{"compound": "yellow-phase CsSnI3", "space_group": "Pnma", "method": "r2SCAN+rVV10", "I rms displacement from equilibrium along a, ⟨u_a²⟩^(1/2), at 298 K [Å]": 0.164, "rms displacement of I along the b axis at 298 K [Å]": 0.170, "rms displacement of I along c at 298 K [Å]": 0.167}
{"compound": "Cd2GeAs4", "space_group": "Pnma", "system": "electrons", "method": "r2SCAN+SOC", "remark": "The undoped crystal's own electrons and holes change the coefficient by 10 μV/K or more up to 10¹⁸ per cm³ at 600 K and up to 10¹⁹ at 900 K, and the second set's often at heavier doping and lower temperature too. Those values hang on the gap, and on giving electrons and holes the same relaxation time. r2SCAN usually makes a gap too narrow. HSE06 gives these bands a gap of 0.66 eV", "absolute Seebeck coefficient S(T = 300 K) at doping level N = 1e+18 cm⁻³ [μV K⁻¹]": -321, "absolute Seebeck coefficient S(T = 300 K) at doping level N = 1e+19 cm⁻³ [μV K⁻¹]": -153, "absolute Seebeck coefficient S(T = 300 K) at doping level N = 1e+20 cm⁻³ [μV K⁻¹]": -87, "absolute Seebeck coefficient S(T = 300 K) at doping level N = 1e+21 cm⁻³ [μV K⁻¹]": -18}
{"compound": "Pt4Si", "space_group": "P4/nmm", "method": "PBEsol+SOC", "superconducting critical temperature Tc at μ* = 0.10 [K]": 0.00, "superconducting critical temperature Tc at μ* = 0.16 [K]": 0.00}
{"compound": "La2Te4O11", "space_group": "C2/c", "system": "positive charge carriers (holes)", "method": "r2SCAN+SOC", "absolute Seebeck coefficient S(T = 300 K) at doping level N = 1e+18 cm⁻³ [μV K⁻¹]": 577, "absolute Seebeck coefficient S(T = 300 K) at doping level N = 1e+19 cm⁻³ [μV K⁻¹]": 379, "absolute Seebeck coefficient S(T = 300 K) at doping level N = 1e+20 cm⁻³ [μV K⁻¹]": 188, "absolute Seebeck coefficient S(T = 300 K) at doping level N = 1e+21 cm⁻³ [μV K⁻¹]": 41}
{"compound": "manganese tetraborate (MnB4O7)", "space_group": "Cmcm", "method": "r2SCAN+U", "avg. on-site spring constant k of Mn [N/m]": 167, "avg. on-site spring constant k of B [N/m]": 500, "avg. on-site spring constant k of O [N/m]": 420}
{"compound": "hexagonal GaTe", "space_group": "P63/mmc", "system": "at 300 K", "method": "r2SCAN+rVV10", "phonon thermal conductivity along the a axis [W m-1 K-1]": 18, "phonon thermal conductivity along b [W m-1 K-1]": 18, "lattice thermal conductivity along the c axis [W m-1 K-1]": 1.8, "observed": "GaTe (C2/m): thermal conductivity 8 W/(m K) (single crystal, 300 K, laser flash)"}
{"compound": "La3Ta2N6", "space_group": "I4/mmm", "method": "DFT-r2SCAN", "rms electron speed at EF [×10⁶ m/s]": 0.64, "ω_log [meV]": 25, "Allen–Dynes root-mean-square phonon frequency ω2 [meV]": 37, "Eliashberg function moment 2∫ω α²F(ω) dω [meV²]": 530, "λ-weighted median phonon energy [meV]": 28, "phonon cutoff energy [meV]": 110}
{"compound": "Ba4BiPO", "space_group": "I4mm", "method": "r2SCAN+rVV10", "ΔEf [eV/atom]": -1.72}
{"compound": "Ag2CdZn3Ga2S8", "space_group": "P1", "method": "DFT-r2SCAN", "average Ag vibrational frequency ωav [1/cm]": 73, "average Cd vibrational frequency ωav [1/cm]": 100, "average Zn vibrational frequency ωav [1/cm]": 143, "average Ga vibrational frequency ωav [1/cm]": 184, "average S vibrational frequency ωav [1/cm]": 266}
{"compound": "YSc3O6", "space_group": "P21/m", "system": "electron transport", "method": "r2SCAN+SOC", "absolute Seebeck coefficient S(T = 300 K) at doping level N = 1e+18 cm⁻³ [μV K⁻¹]": -507, "absolute Seebeck coefficient S(T = 300 K) at doping level N = 1e+19 cm⁻³ [μV K⁻¹]": -311, "absolute Seebeck coefficient S(T = 300 K) at doping level N = 1e+20 cm⁻³ [μV K⁻¹]": -134, "absolute Seebeck coefficient S(T = 300 K) at doping level N = 1e+21 cm⁻³ [μV K⁻¹]": -25}
{"compound": "Zr2Ni2AlBi", "space_group": "I-42d", "method": "DFT-r2SCAN", "remark": "without LO-TO splitting", "highest optical phonon frequency at Γ [1/cm]": 325}
{"compound": "La6TeO12", "space_group": "R-3", "method": "DFT-r2SCAN", "ΔEf [eV/atom]": -3.27}